Relaxed structures from a DFT study of InGaZnO4 (R3m) with Ge on 4% of the In sites (4.9×10²⁰ cm⁻³); crystal with Ga and Zn in separate layers, periodic array of neutral dopants, at the undoped r2SCAN lattice

They can include metastable forms, forms that only their symmetry keeps from distorting, and reference structures, such as a clean host or a free molecule. Many lattices were held, and may come from another functional.

A doped cell (25 Ga, 1 Ge, 24 In, 100 O and 25 Zn atoms), relaxed in r2SCAN on the undoped crystal's lattice:
175
Lattice="0 -9.557 -8.5883 8.2766 -4.7785 8.5883 -8.2766 -4.7785 8.5883" pbc="T T T"
Ga -1.679 -10.499 -6.088
Ga 1.648 -10.512 -6.064
Ga -0.014 -7.654 -6.056
O -0.03 -9.57 -6.029
O 1.63 -10.508 -4.111
O -1.858 -10.396 -4.072
O -0.022 -7.659 -4.086
In 1.652 -12.422 -3.053
In -4.95 -12.391 -3.05
In -1.671 -12.391 -3.05
In 4.966 -12.423 -3.048
Ge -3.311 -9.557 -3.037
In -0.037 -9.56 -3.05
In 3.3 -9.555 -3.04
In -1.676 -6.72 -3.05
In 1.651 -6.692 -3.023
In -0.003 -3.833 -3.04
O -0.03 -11.451 -1.999
O 3.3 -11.467 -1.993
O -3.311 -11.233 -2.032
O -1.859 -8.719 -2.032
O 1.617 -8.613 -1.977
O -0.029 -5.762 -1.977
Zn -4.966 -14.331 -0.006
Zn -1.655 -14.331 -0.006
Zn 0.001 -11.469 -0.012
Zn 3.309 -11.469 -0.03
Zn -3.311 -11.435 -0.025
Zn -4.937 -8.618 -0.025
Zn -1.684 -8.618 -0.025
Zn 1.651 -8.604 -0.006
Zn 4.966 -8.607 -0.008
Zn -0.004 -5.737 -0.006
Zn 1.65 -2.864 -0.008
O -4.952 -12.407 0.539
O -1.669 -12.407 0.539
O 4.966 -12.405 0.529
O -0.022 -9.554 0.539
O -1.663 -6.71 0.539
O 1.661 -12.427 0.563
O -3.311 -9.557 0.589
O 3.305 -9.571 0.558
O 1.651 -6.693 0.554
O -0.014 -3.821 0.558
O 4.966 -14.336 2.376
Ga -3.311 -15.287 2.525
Ga 0.007 -15.291 2.524
Ga 3.334 -15.278 2.5
O -4.973 -14.33 2.505
O -1.648 -14.33 2.505
Ga 4.966 -12.451 2.5
Ga -4.966 -12.42 2.525
Ga -1.655 -12.42 2.525
Ga 1.67 -12.432 2.533
O -6.635 -11.476 2.51
O -3.311 -11.471 2.528
O 0.013 -11.476 2.51
Ga -6.618 -9.559 2.525
Ga -0.003 -9.559 2.525
Ga 3.314 -9.563 2.524
Ga 6.618 -9.563 2.524
O -4.968 -8.6 2.528
O -1.653 -8.6 2.528
O 1.654 -8.61 2.505
O 4.966 -8.605 2.506
Ga -4.963 -6.691 2.525
Ga -1.659 -6.691 2.525
Ga 1.652 -6.692 2.525
Ga 4.966 -6.69 2.52
O -3.311 -5.719 2.51
O -0.008 -5.731 2.505
O 3.308 -5.736 2.505
Ga -3.311 -3.806 2.533
Ga -0.004 -3.817 2.524
Ga 3.311 -3.823 2.52
O 1.652 -2.865 2.506
O 1.685 -14.349 2.559
O 3.337 -11.487 2.559
O 6.595 -11.487 2.559
Ga -3.311 -9.557 2.551
O -1.659 -2.835 2.559
O -3.311 -15.284 4.477
O 0.025 -15.286 4.477
O 3.513 -15.174 4.517
O 4.966 -12.658 4.517
O -4.977 -12.424 4.486
O -1.645 -12.424 4.486
O 1.678 -12.437 4.502
O -6.627 -9.566 4.486
O -3.311 -9.557 4.497
O 0.006 -9.566 4.486
O 3.319 -9.581 4.477
O 6.613 -9.581 4.477
O -4.961 -6.68 4.486
O -1.66 -6.68 4.486
O 1.649 -6.693 4.477
O 4.966 -6.693 4.472
O -3.311 -3.797 4.502
O -0.017 -3.803 4.477
O 3.308 -3.821 4.472
In 0.004 -17.2 5.536
In -1.645 -14.333 5.549
In 1.692 -14.338 5.538
In 3.331 -11.499 5.538
In 1.658 -8.611 5.549
In 4.966 -8.606 5.536
In -6.614 -5.727 5.549
In -0.007 -5.727 5.549
In 3.31 -5.735 5.54
In 6.622 -5.735 5.54
In -3.311 -11.472 5.558
In 0.004 -11.471 5.565
In -4.969 -8.6 5.558
In -1.652 -8.6 5.558
In -3.311 -5.729 5.565
O -1.645 -16.245 6.595
O 1.685 -16.23 6.589
O 3.514 -13.498 6.556
O -3.311 -13.387 6.612
O 0.038 -13.391 6.611
O -4.97 -10.515 6.615
O -1.651 -10.515 6.615
O 1.684 -10.54 6.611
O 4.966 -10.547 6.589
O 3.314 -7.656 6.595
O 6.617 -7.656 6.595
O -6.628 -7.642 6.612
O -3.311 -7.641 6.615
O 0.006 -7.642 6.612
O 1.649 -4.77 6.595
O 4.966 -4.779 6.602
O -4.957 -4.74 6.611
O -1.665 -4.74 6.611
Zn -1.654 -16.248 8.559
Zn 1.655 -16.247 8.576
Zn 0.004 -13.382 8.582
Zn -4.967 -10.513 8.582
Zn -1.654 -10.513 8.582
Zn 1.66 -10.515 8.582
Zn 4.966 -10.512 8.576
Zn -3.311 -7.645 8.582
Zn 0.005 -7.643 8.58
Zn 3.312 -7.646 8.559
Zn 6.62 -7.646 8.559
Zn 1.655 -4.777 8.559
Zn 4.966 -4.779 8.57
O -1.65 -14.349 9.146
O 1.677 -14.332 9.127
O -3.311 -11.474 9.139
O 0.005 -11.471 9.142
O 3.319 -11.489 9.127
O -4.97 -8.599 9.139
O -1.651 -8.599 9.139
O 1.67 -8.599 9.146
O -6.63 -5.723 9.146
O -3.311 -5.729 9.142
O 0.009 -5.723 9.146
O 3.294 -5.744 9.117
O 6.637 -5.744 9.117
O -0.005 -17.206 9.151
O 4.966 -8.595 9.151
O 0.001 -13.389 11.093
Ga 0.004 -11.471 11.113
O -1.653 -10.514 11.093
O 1.663 -10.509 11.093
Ga -1.655 -8.601 11.108
Ga 1.659 -8.595 11.112
O -3.311 -7.643 11.093
O 0.003 -7.644 11.094
O 3.314 -7.613 11.147
O 0.006 -11.472 13.065
O -1.653 -8.6 13.06
O 1.672 -8.582 13.066
O 0.007 -9.549 15.183
Zn 0 -9.556 17.147
